Compound & Space group & System & lab value & Method & Remark & Result \\
\hline
Ca2PtP & Amm2 & - & - & GGA-PBEsol & - & intrinsic resistivity at 300 K 66.4 μΩ cm \\
Mg3 O4 Zn1 & R-3m & - & - & r²SCAN & - & cell parameter a 2.983 Å; lattice constant c 29.18 Å; ρ 4.482 g/cm3; average nearest-neighbour interatomic distance 2.100 Å; d_min(Zn–first shell) 2.136 Å; maximum distance from Zn to its first-shell neighbors 2.136 Å \\
Ag1 I5 Zn2 & P1 & at 1.5 GPa & - & GGA-PBEsol & - & lowest Γ-point phonon frequency excluding acoustic modes (imaginary reported as negative) 23.03 cm-1; average electronic part of the relative permittivity 5.693; n∞ (orientational average) 2.386 \\
Cs2PdS2 & Immm & - & - & PET-OMAD-S (machine-learned potential) & - & Voigt–Reuss–Hill shear modulus 16.82 GPa; aggregate Young's modulus Y (VRH) 43.31 GPa; isotropic Poisson ratio (VRH) 0.288; polycrystalline longitudinal sound velocity 3.297 km s⁻¹; transverse acoustic velocity vT in polycrystalline form 1.799 km s⁻¹; Debye temperature from elastic constants 197.0 K \\
Cd1 In2 O6 Si1 & R-3 & - & - & HSE & - & CBM effective mass 0.25 mₑ \\
Al3 As1 Sb2 & P3m1 & - & - & HSE & - & CBM effective mass 0.13 mₑ \\
As5 B2 Ga2 In1 & R3m & at 3 GPa & - & HSE & - & computed energy band gap 0.29 eV \\
Mg5 S4 Se1 & R3m & - & - & GGA-PBEsol & - & Debye temperature from elastic constants 319.8 K \\
Cd5 Hf1 Mg1 O8 & Immm & - & - & MACE-MPA-0 (machine-learned potential) & - & Voigt–Reuss–Hill shear modulus 41.50 GPa; aggregate Young's modulus Y (VRH) 110.4 GPa; highest Γ-point phonon frequency of the simulation cell 582.0 cm-1; energy relative to the composition-weighted average of Mg6HfO8 and Cd6HfO8 in their Fm-3m forms 19.46 meV/atom; isotropic Poisson ratio (VRH) 0.330; polycrystalline longitudinal sound velocity 4.787 km s⁻¹ \\
Sc3Y2GaN6 & P3m1 & - & - & HISS & - & atomic volume 14.2 Å³ per atom \\
Al3 Bi2 Ga1 P2 & R3m & - & - & GGA-PBEsol & - & formation energy -0.08 eV per atom \\
ilmenite-type MgMnO3 & - & - & ordered moment 2.527 μB (for Mn, 3 K, powder neutron diffraction) & AM05+SOC & not the ground state & maximum atom-resolved spin moment 2.759 Bohr magnetons; maximum absolute local orbital moment 0.020 Bohr magnetons \\
In1 N3 Sc1 Y1 & Imm2 & - & - & WC & - & computed minimum direct band gap 1.491 eV \\
Nb1 Ni1 Pt1 & C2/c & +4.5% biaxial strain in the (001) plane, other dimensions held & - & r²SCAN & - & lowest Γ-point phonon frequency excluding acoustic modes (imaginary reported as negative) 75.83 cm-1 \\
RbKHgP & P63mc & - & - & GGA-PBEsol & - & ρ 4.879 g/cm3; average nearest-neighbour interatomic distance 3.169 Å; cell parameter a 5.107 Å; lattice constant c 10.73 Å; average Hg-site bond length (3 nearest neighbors) 2.958 Å \\
Cu2 Ga2 Sc1 Zr1 & P-6m2 & on the lattice of YZrCu2Ga2 & - & r²SCAN & - & 300 K lattice-scattering resistivity in the basal plane 74.07 μΩ cm; 300 K lattice-scattering resistivity along c 123.2 μΩ cm; λep 0.767; 300 K electron mean free path 2.629 nm \\
Al1 Mo5 Pt1 Ru1 & Pmm2 & - & - & BEEF-vdW & - & density of states within about 0.2 eV of the Fermi energy 0.645 states/eV per atom \\
Sb2OSe2 & C2/m & - & - & MACE-MPA-0+D3(BJ) (machine-learned potential) & - & lowest Γ-point phonon frequency excluding acoustic modes (imaginary reported as negative) 41.17 cm-1 \\
I2 Mg1 Zn1 & P63/mmc & - & - & GGA-PBEsol & without LO-TO splitting & highest optical phonon frequency at Γ 296 cm-1 \\
η-AuSn4 & Ccce & +1.6% uniaxial strain along [001] & - & HSE & - & computed energy band gap 0.00 eV \\
As2 Ga2 Nb1 Ti1 & P4mm & - & - & HISS & - & atomic volume 16.6 Å³ per atom \\
Ga2 In2 S1 Se2 Te1 & Cm & - & - & r2SCAN+D3(BJ) & - & atomic volume 27.8 Å³ per atom \\
Al2 S2 Se1 & Imm2 & - & - & GGA-PBEsol & - & K0 33 GPa \\
Cl1 Eu1 F1 & P4/nmm & - & - & PBEsol+SOC & - & total magnetic moment per atom 2.32 Bohr magnetons per atom \\